- CHN5O3 (Cc): rVV10 calculated band-gap energy 2.94 eV
- Z phase (CrNbN), biaxially strained by +1.6% in the (100) plane: revTPSS near-Fermi-level density of states (DOS, window half-width ≈ 0.2 eV) 0.370 states/eV per atom
- In3Rh4Sc (R-3m): HSE06 hybrid DFT (remark: doubtful: the average over energy may be far from the value at the Fermi level itself, and can even change the other way) near-Fermi-level density of states (DOS, window half-width ≈ 0.2 eV) 0.288 states/eV per atom
- GeS3 (P21/m), on the lattice of GeSe3: HSE06 hybrid DFT calculated band-gap energy 0.50 eV; vs measured: unstrained GeS3 (amorphous): optical gap 2.73 eV
- GaAlNi2Fe4 (P-4m2): GGA-PBEsol cell volume per atom 11.4 Å³ per atom
- Al3Ag3Co2 (P4/mmm), 10 GPa: SCAN+rVV10 net spin moment 0.25 μ_B/atom
- TaW5 (P4/mmm), biaxially strained by -2% in the (001) plane: GGA-PBEsol near-Fermi-level density of states (DOS, window half-width ≈ 0.2 eV) 0.408 states/eV per atom, strain energy per atom 22.70 meV atom⁻¹, mean in-plane normal stress in the tension-positive convention -11.68 GPa
- Nb, uniaxial ε_[001] = -3%, ε⊥ = 0: SevenNet-l3i5 (machine-learned potential) strain energy per atom 12.40 meV atom⁻¹, uniaxial stress (tension positive) -7.404 GPa
- Pt7Ir2 (P-31m): MACE-MPA-0 (machine-learned potential) C44 67.95 GPa, polycrystalline Poisson's ratio ν (Hill average) 0.369, longitudinal sound speed in the polycrystalline material 4.229 km s⁻¹, polycrystalline shear wave velocity 1.928 km s⁻¹, Debye characteristic temperature from elastic data 260.4 K
- CuYP2Se6 (P-31c): r2SCAN+D3(BJ) E_f -0.64 eV per atom
- MnTiO4 (P21/c), biaxially strained by -2% in the (001) plane: GGA-PBEsol net spin moment 0.00 μ_B/atom
- α-Mg2C3, biaxially strained by +1% in the (001) plane: r2SCAN meta-GGA cell volume per atom 12.6 Å³ per atom
- CO2 (P42/mnm), 1 GPa: SCAN+rVV10 (remark: doubtful) directionally averaged hole effective mass (harmonic mean) 2.452 m₀
- Hg5Cd3S4Se4 (P3m1): MACE-MPA-0 (machine-learned potential) (remark: without LO-TO splitting) highest optical phonon frequency at Γ 257 cm-1
- BiSBr (P3m1): r2SCAN+D3(BJ) cell volume per atom 29.9 Å³ per atom; vs measured: BiSBr (Pnma): volume 26.00 Å³/atom (diffraction)
- Y4SnBiS2 (P2/m): HSE06 hybrid DFT calculated band-gap energy 0.00 eV